At the HSE06 level, a 2D sheet of MoTe2 (molybdenum(IV) telluride) shows an ionization energy of 5.23 eV. At the optB88-vdW level, WSeS (tungsten sulfide selenide) (space group P-3m1, no. 164) shows a calculated smallest direct gap of 1.749 eV. When WSeS (alloy, P63/mmc) is measured, the optical gap is 1.77 eV (1 layer, micro-photoluminescence peak). According to revPBE, a neutral Al-on-Y antisite (site 2 of 2) in Y2ScAlN4 (space group P2/m) (32-atom cell) has a calculated widest gap near the Fermi level of 0.495 eV and a calculated gap between filled and empty levels of 0.495 eV. At the PBEsol level, neutral Vac_O (next to 2 Nb) in cesium niobium tungsten oxide (CsNbWO6) (space group Imma, no. 74) (supercell size: 36 atoms, reference: pure elements) shows a formation energy of 5.45 eV. At the PBEsol level, a (100) surface slab of Ni2Ag3 intermetallic (approximately 8 Å thick, with Mg on the outermost Ag sites) shows a mean distance to the nearest neighbour of 2.560 Å, a height between the outermost atoms of 6.178 Å and a distance from a replaced site to the nearest atom of the rest of the film of 2.497 Å. At the PBE level, the (010) surface of Nb3WSi8 (space group Immm) (4.1 Å film) shows a calculated band gap of 0.00 eV. According to HSE06, ordered In0.5Ga0.5As0.25Sb0.75 (space group Amm2, no. 38) (remark: doubtful: the step to a band edge, which was taken from another method's bands, may not hold here) has a calculated band gap of 0.00 eV. According to PBE, a (110) surface slab of ZnS (zinc(II) sulfide) (approximately 10 Å thick, with Se on the outermost S sites) has a calculated smallest direct gap of 2.154 eV.